First-principles data

formula  symmetry  case  functional  remark  average volume per atom [Å^3/atom]  experiment
orthorhombic Au$_3$Ag$_2$Zn  Cmmm  uniaxial [100] strain of -1%  r²SCAN  -  17  -
monoclinic C$_{16}$H$_6$Cl$_2$N$_4$  P2$_1$/c  external pressure of 1 GPa  rVV10  -  11  C16H6Cl2N4 (P21/c) at ambient pressure: volume = 11.69 Å³/atom (296 K, diffraction)
rhombohedral GeIrF$_6$  R-3  -  SevenNet-0 (machine-learned potential)  -  13  -
monoclinic LuBiO$_4$  P2$_1$/c  -  HSE06  -  13  -
orthorhombic Ca$_3$Y  Cmmm  external pressure of 8 GPa  PET-MAD-S 1.6 (machine-learned potential)  -  30  -
orthorhombic MgIn$_2$GaSn$_2$  Ibam  -  PET-OMat-S (machine-learned potential)  -  26  -
tetragonal Fe$_2$WCSn  P4/mmm  under biaxial strain of -1% in the (001) plane  LDA  doubtful  12  -
cubic Sc$_4$NiPt$_3$Cu$_4$Sn$_4$  P-43m  -  GGA-PBEsol  -  16  -
Ca2PdAu3Ga2  P3m1  -  HSEsol+SOC  -  20  -
orthorhombic C$_2$H$_6$Cl$_5$TaSe  Cmc2$_1$  -  r2SCAN+rVV10  -  17  -
K2MgCoH6  P-3m1  at 5 GPa  HSE06  -  12  -
monoclinic MgCd$_2$Te$_3$  Cc  uniaxial [010] strain of +0.5%  GGA-PBEsol  -  34  -